First-principles data

3R-molybdenum(IV) selenide (+2.4% biaxial strain parallel to (0001)) was studied in DFT-LDA, where its average volume per atom equals 19.9 Å3/atom.
L21 AlNi2Ta (+0.5% biaxial strain parallel to (001)) was studied in r²SCAN, where its average volume per atom equals 13.1 Å3/atom.
PbYZr (space group P4/nmm) was studied in HSE, where its average volume per atom equals 26.8 Å3/atom.
CaGa2Se2Te2 (space group Cccm) was studied in GGA-PBEsol, where its average volume per atom equals 27.5 Å3/atom.
ordered Mg0.5Zn0.5Te (space group P-4m2) was studied in DFT-LDA, where its average volume per atom equals 30.1 Å3/atom.
Within GGA-PBEsol, YNiZn4 (space group P-6m2) is found to have an average volume per atom of 15.4 Å3/atom.
Cu4IrTa (space group F-43m) was studied in TM, where its average volume per atom equals 12.5 Å3/atom.
GeSi4Sn (space group Imm2) (at p = 1 GPa) was studied in r²SCAN, where its average volume per atom equals 22.4 Å3/atom.
LiO4RbSe (space group F-43m) was studied in MACE-MPA-0+D3(BJ) (machine-learned potential), where its average volume per atom equals 19.0 Å3/atom.
As4GePb2Sn (space group I-4) was studied in TM (remark: doubtful: it relaxed to a cell whose proportions differ from the given one's by over 8%), where its average volume per atom equals 26.3 Å3/atom.
Al3As2N (space group I-4m2) (-1.5% [110] uniaxial strain) was studied in mBEEF, where its average volume per atom equals 17.5 Å3/atom.
SSe5Zn6 (space group P31m) was studied in r²SCAN+D3(BJ), where its average volume per atom equals 21.8 Å3/atom.
Within rSCAN, Ag2CaSi2 (space group I4/mmm) is found to have an average volume per atom of 19.0 Å3/atom.
NNbO2Sr (space group P4mm) was studied in GGA-PBEsol, where its average volume per atom equals 13.6 Å3/atom.
Within PET-OMat-S (machine-learned potential), In3AlN3As (space group Cm) is found to have an average volume per atom of 17.2 Å3/atom.
OV2 (space group P-3m1) was studied in HISS, where its average volume per atom equals 10.1 Å3/atom.
Within r²SCAN+SOC, Sr2Ru2NiIrAs4 (space group C222) (-3.6% biaxial strain in the (010) plane) is found to have an average volume per atom of 19.2 Å3/atom.
Within r²SCAN, K2PdF3Br (space group Amm2) is found to have an average volume per atom of 20.1 Å3/atom.
Ga3NPSb (space group P3m1) (at p = 8 GPa) was studied in HSEsol, where its average volume per atom equals 17.8 Å3/atom.
CoPRh (space group F-43m) was studied in r²SCAN, where its average volume per atom equals 12.6 Å3/atom.
Within DFT-LDA, Ag4CsKRb2Te4 (space group C2/m) is found to have an average volume per atom of 31.9 Å3/atom.
Within HSE, Mg2Si2Y (space group P4/mmm) (-0.8% biaxial strain parallel to (001)) is found to have an average volume per atom of 19.8 Å3/atom.
Within rVV10, AlCl6Lu (space group C2) is found to have an average volume per atom of 25.4 Å3/atom.
Within GGA-PBEsol, Mo2TaSi3 (space group Amm2) is found to have an average volume per atom of 14.5 Å3/atom.
Ag2Al2STe3 (space group C2) (at p = 1.5 GPa) was studied in GGA-PBEsol, where its average volume per atom equals 26.5 Å3/atom.
Within r²SCAN+D3(BJ), ScTiP2 (space group R-3m) (at 15 GPa) is found to have an average volume per atom of 15.1 Å3/atom.
Within SCAN, MgScNO (space group P4/mmm) is found to have an average volume per atom of 10.5 Å3/atom.
wurtzite indium monophosphide (-2.4% biaxial strain parallel to (11-20)) was studied in GGA-PBEsol, where its average volume per atom equals 24.6 Å3/atom. In the lab, unstrained InP (F-43m) shows a volume of 25.41 Å³/atom (diffraction).
ordered PbSe0.8Te0.2 (space group R-3m) (at p = 8 GPa) was studied in r²SCAN, where its average volume per atom equals 26.9 Å3/atom.
Within r²SCAN, CaV2O6 (calcium metavanadate) (space group C2/m) (-3% biaxial strain parallel to (001)) (remark: doubtful: two programs disagree under PBEsol) is found to have an average volume per atom of 13.7 Å3/atom.
Within GGA-PBEsol, Pt2ScY (space group Amm2) is found to have an average volume per atom of 19.9 Å3/atom.
Within mBEEF, CsLiS2Zn (space group C2/c) is found to have an average volume per atom of 23.7 Å3/atom.